GGA-PBE run on Cd4PTe2Br (space group Pmm2), +2.4% uniaxial strain along [100], other dimensions held finished: computed band gap = 0.33 eV
DFT-LDA run on Mo2 Re1 S8 W1 (space group P-6m2, #187), +2.4% biaxial strain in the (0001) plane, other dimensions held finished: computed band gap = 0.00 eV
DFT-LDA run on MgTiO3 perovskite (space group Pnma, #62) finished: computed band gap = 2.39 eV; vs experiment: MgTiO3 (R-3): band gap 3.7 eV (298 K)
HSE run on ordered Mg0.5Zn0.5S0.5Se0.5 (space group P3m1, #156) finished: computed band gap = 2.97 eV
HSEsol run on ordered Sc0.5In0.5N (space group P3m1, #156) finished: computed band gap = 2.29 eV
HSE06@PBE run on O2 Te1 (space group P43212, #96), +1.6% biaxial strain in the (001) plane finished: computed band gap = 3.67 eV; vs experiment: unstrained O2 Te1 (P43212): band gap 3.69 eV (powder, 295 K, diffuse reflectance)
mBJ run on Cl1 O4 Rb1 (space group F-43m, #216), -1.2% biaxial strain in the (001) plane finished: computed band gap = 8.94 eV
GW (G₀W₀@PBE) run on WMoSe4 (space group P-6m2), -1.2% biaxial strain in the (0001) plane finished: computed band gap = 1.23 eV; vs experiment: Mo0.5W0.5Se2 (monolayer, P63/mmc): optical gap 1.57 eV (monolayer, 300 K, photoluminescence)